Calculated properties

HSE06 hybrid DFT gives In2Al2Sb3As [R3m] a theoretical direct band gap of 0.413 eV and a harmonic mean of the directional hole effective masses of 0.135 m_0.

HSE03 predicts that NaICl2 [R-3m] has a theoretical direct band gap of 3.417 eV and a harmonic mean of the directional hole effective masses of 2.023 m_0.

OFR2 predicts that K2PtS2 [Immm] has a theoretical direct band gap of 1.922 eV.

revPBE0 gives Hf2SnGeO8 [Cmm2] a theoretical direct band gap of 5.076 eV.

DFT-LDA gives In3Al5P6As2 [R3m] a theoretical direct band gap of 0.867 eV.

vdW-DF3-opt2 predicts that AlGa3Se4F4 [P3m1] (on the lattice of AlGa3S4F4) has a theoretical direct band gap of 2.659 eV.

optB86b-vdW gives SrHfO3 [Cmcm] (under biaxial strain of -1.5% in the (010) plane) a theoretical direct band gap of 4.172 eV. Measurements on SrHfO3 (Pnma) find a band gap of 6.1 eV (film, spectroscopic ellipsometry).

HSE06 hybrid DFT gives In2AlGaP3As [Cm] a theoretical direct band gap of 1.767 eV.

HSE06 hybrid DFT predicts that Na2Li2SnO4 [C2/m] has a theoretical direct band gap of 3.867 eV.

PBEsol+D3 gives Ca2PF [Pmmn] (under biaxial strain of +3% in the (001) plane) a theoretical direct band gap of 1.234 eV.

r2SCAN meta-GGA predicts that MgInBr2Cl [P4/mmm] (+2% uniaxial strain along [110]) has a theoretical direct band gap of 3.100 eV.

r2SCAN+D3(BJ) predicts that AgAlO2 [P3m1] has a theoretical direct band gap of 2.399 eV.

HSE03 gives Cd2SnSSe2 [P3m1] (fixed Cd2ZnSSe2 cell) a theoretical direct band gap of 1.254 eV.

HISS gives LuFClI [R3m] a theoretical direct band gap of 4.376 eV.

r2SCAN+rVV10 gives GeTi3O8 [P2/m] a theoretical direct band gap of 1.961 eV.

HSE06 hybrid DFT gives MgZn3O4 [I-42m] a theoretical direct band gap of 3.053 eV. Measurements on Mg0.25Zn0.75O (alloy, wurtzite, P63mc) find a band gap of 3.8 eV (film, 300 K, optical absorption).